Calculated properties

- cubic NaBaTiBiO6 (space group F-43m, #216), (001) in-plane biaxial strain of -0.5%: HSE06 density 6.549 g/cm³, mean distance to the nearest neighbour 2.140 Å, shortest distance from Ba to its first shell of neighbours 2.837 Å, longest distance from Ba to its first shell of neighbours 2.848 Å, strain normal to the (001) plane 0.292 %
- orthorhombic RbScGaF7 (space group Amm2, #38), -2.4% uniaxial deformation along [001]: r²SCAN volume 13 Å³ per atom
- Ti2AlC MAX phase (space group P63/mmc, #194), -3% uniaxial deformation along [1-100]: LDA volume 13 Å³ per atom
- tetragonal CrFe2Ru (space group I4/mmm, #139): r²SCAN (remark: doubtful) magnetic moment 0.7 μB per atom
- Mn3Si (space group P63/mmc): HSE06 (remark: not the ground state) computed band gap 0.0 eV; vs experimental value: Mn3Si (Fm-3m): band gap 0 eV (a metal, no gap)
- tetragonal Hf6Ga2Si (space group P4/mmm, #123): vdW-DF-cx (remark: doubtful: it includes the strain energy of another functional's geometry) formation energy 0.0 eV per atom
- monoclinic Ta2SnO6 (space group C2/m, #12): MACE-MPA-0 (machine-learned potential) volume 15 Å³ per atom; vs experimental value: Ta2SnO6 (Cc): volume 12.85 Å³/atom (diffraction)
- tetragonal MnRh2Ge4 (space group P4/mmm, #123): LDA density of states within about 0.4 eV of the Fermi level 0.613 states/eV per atom